Simulation summary

Ni4BeSi (C2/m) by r2SCAN -> volume 10 Å3/atom
LiAg3Sc4S8 (R-3m) by r2SCAN+rVV10 -> volume 19 Å3/atom
HfSnO4 (Pmn21) by r2SCAN -> volume 12 Å3/atom
Ni9In7Se4 (R-3m) by r2SCAN+rVV10 -> volume 17 Å3/atom
ordered Hg0.5Cd0.5O (R-3m) by HSE06 -> volume 17 Å3/atom [experimental value: Hg0.5Cd0.5O (C2/m): volume 15.04 Å³/atom (diffraction)]
Sr2BeSi2O7 (P-421m) by r2SCAN -> volume 13 Å3/atom
Hf2N2Te (Immm) by r2SCAN -> volume 19 Å3/atom
LiHg2AlPo4 (I-4) by r2SCAN -> volume 36 Å3/atom
Zr3SnO8 (P2) by HSE06 -> volume 12 Å3/atom
NbPo3 (Cmcm) by r2SCAN+rVV10 -> volume 29 Å3/atom
Mg2AsI6Br (P-1) by HSE06 -> volume 44 Å3/atom
RbCo2As2 (I4/mmm) by r2SCAN -> volume 20 Å3/atom
KVTeO6 (Ima2) by r2SCAN+U -> volume 15 Å3/atom
CuHg3GaTe5 (C2221) by r2SCAN+rVV10 -> volume 31 Å3/atom
NbTeI (R3m) by r2SCAN+rVV10 -> volume 29 Å3/atom
HfO2 (Pca21) by r2SCAN -> volume 11 Å3/atom [experimental value: HfO2 (P21/c): volume 11.53 Å³/atom (diffraction)]
Y3ScO6 (R-3) by HSE06 -> volume 14 Å3/atom
Pb4MgTeSe4 (I4/m) by r2SCAN+rVV10 -> volume 28 Å3/atom
ZrBeC (P63/mmc) by r2SCAN -> volume 10 Å3/atom
K2NpO4 (I4/mmm) by r2SCAN+U -> volume 17 Å3/atom
CuSi4O8N2Cl (P21/m) by r2SCAN+rVV10 -> volume 15 Å3/atom
W9C4 (R32) by r2SCAN -> volume 13 Å3/atom
PdAuAl2 (Fm-3m) by r2SCAN -> volume 15 Å3/atom
Po2Te3 (R-3m) by r2SCAN+rVV10 -> volume 34 Å3/atom